First-principles data

| crystal | space group | case | functional | remark | calculated band gap [eV] | measured |
|---|---|---|---|---|---|---|
| MoAl2GaTe6 | P2/c | - | r²SCAN+rVV10 | - | 0.00 | - |
| Ba2Cs2OTe2 | I4/mmm | - | hybrid DFT (HSE06) | - | 3.37 | - |
| BiAu4SrBaCs3 | R3m | - | r²SCAN+rVV10 | - | 0.00 | - |
| W5SrGe3 | P21/m | - | DFT (r2SCAN) | - | 0.00 | - |
| BiRuO5 | Cc | - | r²SCAN+rVV10 | - | 0.14 | - |
| W4Fe2Ge | I4/mmm | no spin | DFT (r2SCAN) | - | 0.00 | - |
| MgSe | P-43m | - | DD-RSH-CAM with spin-orbit coupling | - | 4.65 | MgSe (zinc blende, F-43m): band gap = 4.05 eV (300 K) |
| RhPt5Ca6F24 | P-1 | - | hybrid DFT (HSE06) | - | 0.00 | - |
| MnBiSiO5 | C2/c | - | hybrid DFT (HSE06) | - | 3.73 | - |
| Sc3MgGeN5 | Pm | - | DFT (r2SCAN) | - | 0.44 | - |
| KSbO3 | R-3 | - | hybrid DFT (HSE06) | - | 4.72 | - |
| MoAl2Te4 | P422 | - | r²SCAN+rVV10 | - | 1.24 | - |
| Ru2BaO5 | P-3m1 | - | DFT (r2SCAN) | - | 0.00 | - |
| TaCs9As8I6 | P4 | start: HSE06 | GW (G0W0 from HSE06) | - | 3.74 | - |
| W2SrO7 | P21/c | - | DFT (r2SCAN) | - | 3.62 | - |
| TaGaO4 | I41/a | - | hybrid DFT (HSE06) | - | 4.91 | TaGaO4 (P2/c): band gap = 4.61 eV (powder, diffuse reflectance) |
| Ti5Sc7Mg6S24 | P-3m1 | - | DFT (r2SCAN) | - | 0.00 | - |
| ZnMn2Li | F-43m | - | DFT (r2SCAN) | - | 0.00 | - |
| Fe4Cu3BiO12 | Im-3 | - | DFT (r2SCAN) | - | 0.00 | - |
| IrMg3O6 | R-3 | - | hybrid DFT (HSE06) | - | 1.94 | - |
| MnTlCsCl6 | F-43m | - | hybrid DFT (HSE06) | - | 0.82 | - |
| Zn2Y2Se5 | C2221 | - | r²SCAN+rVV10 | - | 2.25 | - |
| V3YSr8O16 | I4/m | - | r²SCAN+U | - | 0.21 | - |
| W2CuO7 | C2/c | - | r²SCAN+rVV10 | - | 0.99 | - |
| MoSbP | C2/m | - | r²SCAN+rVV10 | - | 0.00 | - |
| AlMn2Sm2Ge2Si | Amm2 | - | DFT (r2SCAN) | 4f levels left out | 0.00 | - |
| Ba2AsO4F | C2/m | - | DFT (r2SCAN) | - | 5.00 | - |
| Al3CrMo2Ge3 | Fdd2 | - | DFT (r2SCAN) | - | 0.00 | - |
| EuCs2O2 | Pbcn | - | DFT (r2SCAN) | - | 0.13 | - |
| S4O12 | P-421c | - | r²SCAN+D4 | - | 6.23 | - |
| Al2SiO5 | C2/c | - | hybrid DFT (HSE06) | - | 7.93 | Al2SiO5 (Pnma): band gap = 9.1 eV (single crystal, XPS valence edge plus core-level electron energy loss onset) |
| CoSrN | Cmcm | - | hybrid DFT (HSE06) | - | 1.55 | - |